First-principles data

According to r²SCAN+D3(BJ), Ra<sub>4</sub>AsP<sub>3</sub>H<sub>4</sub> [#160] (remark: doubtful: it includes the strain energy of another functional's geometry) has a formation energy of -0.83 eV/atom. According to r²SCAN+D3(BJ), 1T-SnS<sub>2</sub> (remark: doubtful: two programs disagree under rev-vdW-DF2) has a κ<sub>L</sub> along the c axis at 300 K of 2.207 W m-1 K-1. Experiment gives SnS2 (P-3m1) a thermal conductivity of 3.45 W/(m K) (nanostructure, 16 nm, in the basal plane, 295 K, microfabricated thermoelectric measurement platform). According to SCAN, hafnium niobium phosphide (HfNbP<sub>2</sub>) [#160] has a formation energy of -1.10 eV/atom. At the HSE06 hybrid DFT level, La<sub>2</sub>NCl [#166] shows an elastic stiffness coefficient c<sub>13</sub> of 51.29 GPa, an elastic stiffness coefficient c<sub>33</sub> of 104.3 GPa, an elastic stiffness coefficient c<sub>44</sub> of 48.29 GPa, a VRH Poisson's ratio of 0.274, a longitudinal wave speed c<sub>L</sub> in a polycrystal of 4.460 km s⁻¹ and an isotropic aggregate V<sub>S</sub> of 2.488 km s⁻¹. According to HISS+SOC, NaAsSe3 [C2/m] has a calculated bandgap energy of 2.05 eV. According to DFT (PBEsol), K<sub>2</sub>SnSTe<sub>2</sub> [#156] has a calculated bandgap energy of 0.00 eV. At the r2SCAN meta-GGA level, Cu<sub>6</sub>SiO<sub>8</sub> [#216] shows a formation energy of -0.70 eV/atom. At the DFT (PBEsol) level, intermetallic Co<sub>2</sub>NiSn<sub>4</sub> [#166] (on the lattice of Co2AgSn4) shows a DOS within ~0.2 eV of E<sub>F</sub> of 0.707 states/eV per atom. At the SevenNet-l3i5 (machine-learned potential) level, Hf3TiP4 [P3m1] shows a formation energy of -1.29 eV/atom. According to PET-OMat-S (machine-learned potential), Hg<sub>2</sub>GeSiAs<sub>4</sub> [#82] (+1% uniaxial strain along [001]) has a mean atomic volume of 25.9 A^3/atom. According to r2SCAN meta-GGA, MgAl₂SeSTe₂ [P1] has a mean atomic volume of 28.3 A^3/atom. According to r2SCAN meta-GGA, intermetallic Ag<sub>2</sub>CuIn [#216] has a volumetric mass density of 9.648 g/cm^3, a mean nearest-neighbour distance of 2.803 angstrom, a cell parameter a of 6.474 angstrom and a Cu-site bond length averaged over the 10 nearest neighbours of 2.890 angstrom. At the DFT (PBEsol) level, hafnium ruthenium carbide (HfRuC) [#189] shows a min. optical phonon freq. at Γ (imag. as negative) of 128.6 cm⁻¹. At the r2SCAN meta-GGA level, intermetallic Nb<sub>5</sub>Pd [#65] (-1% biaxial strain in the (010) plane) shows a longest Nb–neighbour distance in the first coordination sphere of 3.314 angstrom and a perpendicular strain ε<sub>⊥</sub> along the (010) normal of 1.034 %. At the HSE06 hybrid DFT level, copper silicide (Cu<sub>4</sub>Si) [#87] shows a mean atomic volume of 12.0 A^3/atom. According to DFT (PBEsol), NiCu2Al [P4/mmm] has a bulk modulus of 170 GPa.